Calculated properties

r2SCAN+SOC run on SnHg3S4 (I-42m) finished: calculated widest gap near the Fermi level = 0.736 eV, calculated gap between filled and empty levels = 0.736 eV
r2SCAN meta-GGA run on ZrSe2I2, sheet finished: calculated widest gap near the Fermi level = 1.650 eV, calculated gap between filled and empty levels = 1.650 eV
r2SCAN meta-GGA run on Sr₄HfCoO₈ (Cmmm), neutral vacant strontium site (site 1 of 2), simulation box of 28 atoms finished: calculated widest gap near the Fermi level = 0.334 eV, calculated gap between filled and empty levels = 0.334 eV
HSE06 hybrid DFT run on CsCaMnCl₆ (C2), iodine replacing chlorine (site 1 of 3), site fraction 1/18 finished: calculated widest gap near the Fermi level = 2.190 eV, calculated gap between filled and empty levels = 1.744 eV, net spin moment of the cell = 12 μB, largest spin moment on one atom = 4.002 μB
HSE06 hybrid DFT run on CaF2 (Fm-3m), Zn substituting for Ca, 1 in 8 finished: calculated widest gap near the Fermi level = 8.614 eV, calculated gap between filled and empty levels = 8.614 eV [experiment: undoped CaF2 (Fm-3m): band gap = 12.0 eV]
DD-r2SCANH run on GdTaO4 (P2/c), Co substituting for Ta, 1 in 4 (remark: doubtful) finished: calculated widest gap near the Fermi level = 2.576 eV
HSE06 hybrid DFT run on ordered Ge₀.₃₁₂₅Si₀.₆₈₇₅ (Cm), phosphorus replacing silicon (site 11 of 11), site fraction 1/22 finished: calculated widest gap near the Fermi level = 0.825 eV, calculated gap between filled and empty levels = 0.000 eV
r2SCAN meta-GGA run on MgZn₂Se₃ (I4̄m2), neutral interstitial copper, simulation box of 30 atoms finished: calculated widest gap near the Fermi level = 1.803 eV, calculated gap between filled and empty levels = 0.000 eV
HSE06 hybrid DFT run on Tl₂CdSnCl₆ (R3), bismuth replacing tin, site fraction 1/4 (remark: doubtful: a missing or small moment may come from starting with too little spin, or none) finished: calculated widest gap near the Fermi level = 2.658 eV, calculated gap between filled and empty levels = 0.000 eV
M06 run on MgZn₂SeTe₂ (P3m1), neutral native zinc interstitial, simulation box of 24 atoms finished: calculated widest gap near the Fermi level = 1.140 eV, calculated gap between filled and empty levels = 1.140 eV
SOGGA run on GaAl₂N₃ (P4/nmm), phosphorus replacing nitrogen (next to 5 Al and 1 Ga), site fraction 1/24 finished: calculated widest gap near the Fermi level = 1.227 eV, calculated gap between filled and empty levels = 1.227 eV [experiment: GaAl2N3 (alloy, P63mc): band gap = 4.87 eV (film, optical transmittance and reflectance)]
HSE06 hybrid DFT run on wurtzite GaN (P63mc) finished: calculated widest gap near the Fermi level = 3.201 eV, calculated gap between filled and empty levels = 3.201 eV [experiment: band gap = 3.4 eV (wurtzite, optical)]
HSE06 hybrid DFT run on Cd3ZnSe2Te2 (Pmm2), neutral Te interstitial, 32-atom cell finished: calculated widest gap near the Fermi level = 1.289 eV, calculated gap between filled and empty levels = 1.289 eV
DD-PBE0 run on Rb₂PoBr₆ (I4/m), tellurium replacing bromine (3-fold site), site fraction 1/24 finished: calculated widest gap near the Fermi level = 2.678 eV, calculated gap between filled and empty levels = 2.678 eV, net spin moment of the cell = 1 μB, largest spin moment on one atom = 0.615 μB
HISS run on Mg₂Zn₄S₃Se₃ (Pm) finished: calculated widest gap near the Fermi level = 3.405 eV, calculated gap between filled and empty levels = 3.405 eV
r2SCAN+rVV10 run on ordered WSe₀.₅Te₁.₅, free-standing 2D crystal finished: calculated widest gap near the Fermi level = 1.220 eV, calculated gap between filled and empty levels = 1.220 eV
HSE06 hybrid DFT run on double perovskite strontium aluminum tantalate, rubidium replacing strontium, site fraction 1/8 finished: calculated widest gap near the Fermi level = 5.146 eV, calculated gap between filled and empty levels = 0.000 eV
HSE06 hybrid DFT run on cadmium indate (I4₁/amd), thallium replacing cadmium, site fraction 1/4 finished: calculated widest gap near the Fermi level = 1.413 eV, calculated gap between filled and empty levels = 0.000 eV
DFT (PBEsol) run on SrTa₄O₁₁ (P6₃22), vanadium replacing tantalum (site 2 of 2), site fraction 1/8 finished: calculated widest gap near the Fermi level = 2.159 eV, calculated gap between filled and empty levels = 2.159 eV
HSE06 hybrid DFT run on AuO (P2₁/c), nitrogen replacing oxygen, site fraction 1/16 finished: calculated widest gap near the Fermi level = 1.043 eV, calculated gap between filled and empty levels = 1.043 eV, net spin moment of the cell = 1 μB, largest spin moment on one atom = 0.661 μB
HISS run on FeSi-type RuSi (P213), V substituting for Ru, 1 in 16 finished: calculated widest gap near the Fermi level = 0.838 eV, calculated gap between filled and empty levels = 0.838 eV, net spin moment of the cell = 3 μB, largest spin moment on one atom = 2.157 μB [experiment: undoped RuSi (P213): band gap = 0.26 eV (electrical transport)]
HSE06 hybrid DFT run on CuHg₂GaSe₄ (I4̄), zinc replacing gallium, site fraction 1/5 finished: calculated widest gap near the Fermi level = 0.487 eV, calculated gap between filled and empty levels = 0.000 eV
r2SCAN+D3(BJ) run on montroydite (HgO) (Pnma), Cd substituting for Hg, 1 in 16 finished: calculated widest gap near the Fermi level = 1.370 eV, calculated gap between filled and empty levels = 1.370 eV [experiment: undoped HgO (Pnma): band gap = 2.19 eV (photoconductivity)]
LC-ωPBE run on BaGa2SiSe6 (P1), neutral Ga vacancy (site 2 of 2), 30-atom cell (remark: doubtful) finished: calculated widest gap near the Fermi level = 6.039 eV [experiment: undoped BaGa2SiSe6 (trigonal, R3): band gap = 2.88 eV]
HSE06 hybrid DFT run on MgSc₆SnN₈ (P4̄2m), sulfur replacing nitrogen (next to 1 Mg and 3 Sc), site fraction 1/16 finished: calculated widest gap near the Fermi level = 2.363 eV, calculated gap between filled and empty levels = 0.000 eV
HSE03 run on Sn2SSe (R3m) finished: calculated widest gap near the Fermi level = 0.451 eV, calculated gap between filled and empty levels = 0.451 eV
r2SCAN meta-GGA run on TlIn₅S₆ (P2₁/m), zinc replacing indium (site 4 of 5), site fraction 1/20 finished: calculated widest gap near the Fermi level = 1.201 eV, calculated gap between filled and empty levels = 0.000 eV
PBE0 run on KCu₂NbSe₄ (Pm) finished: calculated widest gap near the Fermi level = 3.219 eV, calculated gap between filled and empty levels = 3.219 eV
DFT (PBEsol) run on ordered Cd₀.₈Zn₀.₂S (I4̄) finished: calculated widest gap near the Fermi level = 1.154 eV, calculated gap between filled and empty levels = 1.154 eV
HSE06 hybrid DFT run on silica (P6₃22), copper replacing silicon, site fraction 1/12 finished: calculated widest gap near the Fermi level = 5.060 eV, calculated gap between filled and empty levels = 1.823 eV, net spin moment of the cell = 3 μB, largest spin moment on one atom = 1.205 μB [experiment: undoped SiO2 (phase not stated): band gap = 9.0 eV (300 K)]
HSEsol run on ordered GaP₀.₈Sb₀.₂ (R3m) finished: calculated widest gap near the Fermi level = 0.570 eV, calculated gap between filled and empty levels = 0.570 eV
DSH run on RbKPdC₂ (P3m1) finished: calculated widest gap near the Fermi level = 3.203 eV, calculated gap between filled and empty levels = 3.203 eV